First-principles data

[DFT (PBE)] SnZrBa₂O₆ [P4/mmm, #123]: formation energy = -2.78 eV/atom
[DFT (PBE)] α-cristobalite GeO₂: calculated smallest direct gap = 3.249 eV; vs experimental value: GeO2 (rutile, P42/mnm): band gap = 4.6 eV (single crystal, spectroscopic ellipsometry)
[DFT-LDA] ScNO4 [I41/amd]: shear modulus (Hill average) = 74.16 GPa, Young's modulus (Hill average) = 192.2 GPa, elastic constant C11 = 245.3 GPa, elastic constant C12 = 36.53 GPa, elastic constant C13 = 119.5 GPa
[DFT (PBE)] Li2BiNbO6 [Amm2]: lowest optical phonon at the zone centre (negative if imaginary) = -99.71 cm⁻¹